Computed values

DFT-PBEsol run on BeSiCO (Pm) (remark: doubtful: the gap is so narrow that the bands may be crossed or inverted) finished: calculated band gap Eg = 0.03 eV
PET-OMat-S (machine-learned potential) run on Hf5TiN6 (P2/m) finished: lowest zone-centre optic mode frequency (negative when imaginary) = 102.9 cm^-1
DFT-r2SCAN run on AgZn3 (P-6m2), +1.2% biaxial strain in the (0001) plane finished: mean in-plane stress (negative in compression) = 2.006 GPa
DFT-r2SCAN run on Ti3MoCN (Imm2), -3% uniaxial strain along [010] finished: unit-cell parameter a = 4.196 Å, b lattice parameter = 4.126 Å, unit-cell edge length c = 8.768 Å, calculated density = 5.811 g/cm³, mean nearest-neighbour distance = 2.050 Å, shortest bond length from N to its first coordination sphere = 2.056 Å
DFT-PBEsol run on ordered Ge0.875Si0.125 (Pmm2) finished: calculated Eg (direct) = 0.318 eV
MACE-MPA-0 (machine-learned potential) run on GaBi5 (P-62m) (remark: without LO-TO splitting) finished: maximum zone-center phonon frequency (no LO-TO splitting) = 75 cm^-1
PW91 run on Ni6GaSi2 (P-62m) finished: mean density of states in a window of roughly ±0.2 eV centred on EF = 0.604 states/eV per atom
MACE-MPA-0 (machine-learned potential) run on GdScO3 (P3m1) finished: average volume per atom = 13.0 Å^3/atom [observed: GdScO3 (Pnma): volume 12.47 Å³/atom (diffraction)]
MACE-MPA-0 (machine-learned potential) run on RuIr2Co (C2/m), +1.6% biaxial strain in the (001) plane finished: strain energy = 12.78 meV per atom, mean in-plane stress (negative in compression) = 9.102 GPa
DFT-PBE run on CaYGaO4 (I4mm) finished: unit-cell parameter a = 3.791 Å, unit-cell edge length c = 11.95 Å, calculated density = 5.079 g/cm³, mean nearest-neighbour distance = 2.036 Å
SevenNet-0 (machine-learned potential) run on SrPbHf2O6 (I-42m) finished: lowest zone-centre optic mode frequency (negative when imaginary) = -81.97 cm^-1
DFT-PBE run on Cs2PtAuO6 (Fm-3m), at 15 GPa finished: mean density of states in a window of roughly ±0.2 eV centred on EF = 0.971 states/eV per atom
DFT-PBEsol run on InGaN2 (P3m1), +3.6% shear strain between [0001] and [1-100] (remark: doubtful: the gap is so narrow that the bands may be inverted) finished: directional harmonic mean hole mass ⟨1/mh*⟩⁻¹ = 0.136 m_e
PBE+D3(BJ) run on TaWMo2Se8 (Pmm2), +3% biaxial strain in the (010) plane, other dimensions held finished: mean nearest-neighbour distance = 2.562 Å, shortest bond length from W to its first coordination sphere = 2.556 Å, first-shell W bond distance (max.) = 2.562 Å
RPBE run on cubic SrTiO3, +1% biaxial strain in the (111) plane finished: strain energy = 2.575 meV per atom, mean in-plane stress (negative in compression) = 3.288 GPa
DFT-PBE run on hcp Co (P63/mmc) finished: magnetization M = 1.57 μB/atom [observed: saturation moment per atom 1.72 μB (from saturation magnetisation)]
PET-MAD-S 1.6 (machine-learned potential) run on C15b Laves phase MgCu4Sn finished: average volume per atom = 14.2 Å^3/atom
DFT-PBE run on β-Si3N4 (P63/m), -0.5% biaxial strain in the (0001) plane finished: calculated Eg (direct) = 4.479 eV [observed: unstrained Si3N4 (cubic spinel, Fd-3m): band gap 4.8 eV (powder, soft X-ray absorption and emission spectroscopy)]
DFT-PBEsol run on Hf2TaC3 (I4/mmm) finished: average volume per atom = 11.8 Å^3/atom
vdW-DF-cx run on HfCoNiSi2 (I-4m2) finished: magnetization M = 0.00 μB/atom
GFN1-xTB (tight binding) run on ordered WS1.5Se0.5 (P-6m2), P-6m2 order with 15% unlike pairs (remark: doubtful: it relaxed to a cell whose proportions differ from the given one's by over 8%) finished: calculated band gap Eg = 1.41 eV
DFT-PBE run on GaAlAsSb (Pmm2), on the lattice of GaAlPSb finished: calculated Eg (direct) = 0.409 eV
DFT-PBEsol run on Fe5ZnO8 (F-43m), -0.5% uniaxial strain along [111] (remark: not the ground state) finished: magnetization M = 0.57 μB/atom [observed: unstrained Zn0.5Fe2.5O4 (alloy, spinel, Fd-3m): saturation moment per atom 0.829 μB]
DFT-PBE run on NaMgNdHg (F-43m) (remark: not the ground state) finished: mean density of states in a window of roughly ±0.2 eV centred on EF = 2.134 states/eV per atom, mean magnitude of the group velocity on the Fermi surface = 1.407 10⁵ m/s, spin polarisation near the Fermi level = 53.94 %, largest atomic spin magnetic moment = 3.518 μ_B